Task: estimate the DFT-r2SCAN result for LiNiCoS₄ (#74) (spin polarization neglected).
Answer: volume 15.9 Å³/atom

As measured, YS (Fm-3m) has a volume of 20.65 Å³/atom (diffraction).
Q: What does DFT-r2SCAN give for rock-salt YS (Fm-3m)?
A: The volume is 21.1 Å³/atom.

Q: What does DFT-r2SCAN give for TiV₂ (#139)?
A: The volume is 15.4 Å³/atom.

Q: What does DFT-r2SCAN give for La₅AgTe₄ (#71)?
A: The volume is 33.8 Å³/atom.

Q: What does r²SCANh give for Mg₄ThTi₅O₁₆ (#8)?
A: The volume is 11.5 Å³/atom.

In experiments on CdTe (F-43m), the volume is 34.01 Å³/atom (diffraction).
Q: What does r²SCAN+rVV10 give for CdTe (#180)?
A: The volume is 30.8 Å³/atom.

Task: estimate the DFT-r2SCAN result for Ta₅Sn₄ (#87).
Answer: volume 20.7 Å³/atom

Task: estimate the DFT-r2SCAN result for Zr₆O₂N (#58).
Answer: volume 16.0 Å³/atom

Q: What does DFT-r2SCAN give for BaCaTi2O6 (Fm-3m)?
A: The volume is 12.1 Å³/atom.

Q: What does r²SCANh give for Sr7Mg16MnP16 (Cm)?
A: The volume is 22.8 Å³/atom.

Q: What does DFT-r2SCAN give for Pd₃Se (#63)?
A: The volume is 16.7 Å³/atom.

When AgSbTe2 (P4/mmm) is measured, the volume is 27.91 Å³/atom (293 K, diffraction).
Q: What does r²SCAN+rVV10 give for rhombohedral AgSbTe₂?
A: The volume is 27.8 Å³/atom.

Q: What does r²SCAN+rVV10 give for InMo₃S₃ (#176)?
A: The volume is 20.0 Å³/atom.

Q: What does DFT-r2SCAN give for W₂OsB₂ (#58)?
A: The volume is 11.2 Å³/atom.

Q: What does DFT-r2SCAN give for Al₂₄VB₇N₃₂ (#1)?
A: The volume is 9.7 Å³/atom.

Q: What does DFT-r2SCAN give for Ga8RhTa7F48 (P1)?
A: The volume is 17.2 Å³/atom.

Q: What does r²SCAN+rVV10 give for LiY₃Te₄ (#139)?
A: The volume is 28.5 Å³/atom.

Q: What does DFT-r2SCAN give for HfPtAl (#62)?
A: The volume is 17.4 Å³/atom.

Task: estimate the r²SCAN+rVV10 result for Ta₃AsTe₃ (#176).
Answer: volume 23.5 Å³/atom

Q: What does revTPSS give for Heusler Fe₂MnAl?
A: The volume is 11.0 Å³/atom.

Task: estimate the DFT-r2SCAN result for TiGe₂O₆ (#15).
Answer: volume 12.9 Å³/atom

Q: What does DFT-r2SCAN give for Ni₃RhGe₄ (#6)?
A: The volume is 13.8 Å³/atom.

Task: estimate the r²SCAN+rVV10 result for ZnBe₃Te₄ (#160).
Answer: volume 23.8 Å³/atom

As measured, SrPt5 (P6/mmm) has a volume of 18.35 Å³/atom (diffraction).
Task: estimate the DFT-r2SCAN result for CaCu5-type SrPt₅.
Answer: volume 18.7 Å³/atom

Q: What does r²SCAN+rVV10 give for NaSr₂AlP₃ (#12)?
A: The volume is 23.7 Å³/atom.

Experimentally, ZnC2O4·2H2O (C2/c) has a volume of 9.58 Å³/atom (293 K, diffraction).
Task: estimate the r²SCAN+rVV10 result for alpha-ZnC₂O₄·2H₂O.
Answer: volume 8.9 Å³/atom

Task: estimate the DFT-r2SCAN result for Mg₁₅ZrSi₁₆O₄₈ (#35).
Answer: volume 8.3 Å³/atom

Task: estimate the DFT-r2SCAN result for MnSi₂ (#123) (spin polarization neglected).
Answer: volume 12.8 Å³/atom

Q: What does DFT-r2SCAN give for Ca4CoO6 (R-3c)?
A: The volume is 12.0 Å³/atom.

Experimentally, Y2SiO4(CO3) (P-1) has a volume of 11.28 Å³/atom (diffraction).
Task: estimate the DFT-r2SCAN result for Y₂SiO₄(CO₃) (#2).
Answer: volume 11.4 Å³/atom

Task: estimate the DFT-r2SCAN result for Pr₃Pd₆Sb₅ (#59).
Answer: volume 22.1 Å³/atom

Task: estimate the DFT-r2SCAN result for Lu₃Hg₅Tl (#193).
Answer: volume 23.4 Å³/atom